First-principles data

When beta-tridymite SiO2 (P6_3/mmc, hexagonal) is calculated with BKS (force field), the volume is 16.9 Å³/atom. Experimentally, it has a volume of 15.23 Å³/atom (diffraction).
We ran LDA on monoclinic AgIn (C2/m, monoclinic) and found that its density of states within about 0.2 eV of the Fermi level is 0.313 states/eV per atom and its mean Fermi velocity is 11.86 10⁵ m/s.
When zinc-blende ZnO (+3% (111) biaxial strain) is calculated with BLYP, the calculated band gap is 0.58 eV. When unstrained ZnO (zinc blende, F-43m) is measured, the band gap is 3.27 eV.
When Ta2NbW2C5 (C2/m) (+1.5% uniaxial strain along [001], other dimensions held) is calculated with PBEsol, the density of states within about 0.2 eV of the Fermi level is 0.402 states/eV per atom, the energy relative to the unstrained cell is 3.733 meV/atom and the uniaxial stress, positive in tension is 8.237 GPa.
We ran LAK on tetragonal Ca5OTe4 (I4/mmm, tetragonal) and found that its hole mass (harmonic mean over directions) is 0.392 m_e.
We ran GLLB-SC on defect chalcopyrite HgGa2Se4 (I-4, tetragonal) ((110) biaxial strain, ε∥ = -3%, ε⊥ = 0) and found that its mean electron mass is 0.14 m_e.
When rhombohedral RhCo (R-3m, rhombohedral) (at 1.5 GPa) is calculated with PBEsol, the density of states within about 0.2 eV of the Fermi level is 1.492 states/eV per atom, the mean Fermi velocity is 3.616 10⁵ m/s, the spin polarisation near the Fermi level is -19.00 % and the largest spin moment on one atom is 1.790 μB.
We ran PBEsol on trigonal PbGeCSi (P3m1, trigonal) and found that its volume is 19.8 Å³/atom.